Calculated properties

[HSE06] CaF2 (Fm-3m), K substituting for Ca, 25% K: calculated largest eigenvalue gap in the neighborhood of the Fermi level = 8.264 eV, calculated HOMO-LUMO gap = 0.000 eV, total spin magnetic moment of the cell = 1 μB, highest spin moment of any atom = 0.122 μB [lab value: undoped CaF2 (Fm-3m): band gap 12.5 eV]
[r2SCAN+D3(BJ)-ATM] α-O₅V₂(100) surface (Pmmn), thickness t = 7.1 Å: calculated minimum direct band gap = 2.356 eV [lab value: bulk O5V2 (Pmmn): smallest direct gap 2.3 eV (powder, diffuse reflectance)]